Simulation summary

Within SevenNet-0 (machine-learned potential), tetragonal BaO2 (I4/mmm) (-2.4% biaxial strain in the (001) plane) is found to have an E_strain of 11.11 meV atom⁻¹ and a mean in-plane stress σ∥ (positive = tensile) of -4.521 GPa.

In experiments on SrSe (Fm-3m), the band gap is 3.81 eV (single crystal, optical spectra). Within GW (G0W0 from PBE), NaCl-type strontium monoselenide is found to have a calculated band gap of 3.5 eV.

When unstrained NaNCO (R3m) is measured, the volume is 13.93 Å³/atom (diffraction). NaNCO (R3m, #160) (biaxially strained by -1% in the (0001) plane) was studied in r2SCAN, where its average volume per atom equals 14 Å3/atom.

Within r2SCAN, W2NbC3 (P-6m2, #187) is found to have a second-order elastic constant C33 of 892.3 GPa, a second-order elastic constant C44 of 202.3 GPa, a free-carrier plasma energy averaged over all directions of 3.990 eV, an in-plane Drude plasma frequency of 4.676 eV, an intraband plasma frequency ωp (E ∥ c) of 2.005 eV and a direction-averaged ρλ of 14.51 10⁻¹⁶ Ω m².

Within PBEsol, LaSi2Ge2 (P-3m1, #164) is found to have an incompressibility of 75 GPa.

silver subfluoride (Ag2F) (P-3m1, #164) (+1% axial strain in the [1-100] direction) was studied in PBE, where its N(E) within ~0.2 eV of EF equals 0.121 states/eV per atom.

Experimentally, unstrained TiAg (P4/mmm) has a volume of 17.17 Å³/atom (diffraction). Within revPBE, B11 TiAg (biaxially strained by -1.5% in the (001) plane) is found to have an average volume per atom of 18 Å3/atom.

Within PBE0@PBE, K4HgP2 (R-3m, #166) is found to have a calculated smallest valence-to-conduction band gap at the same k-point of 2.413 eV.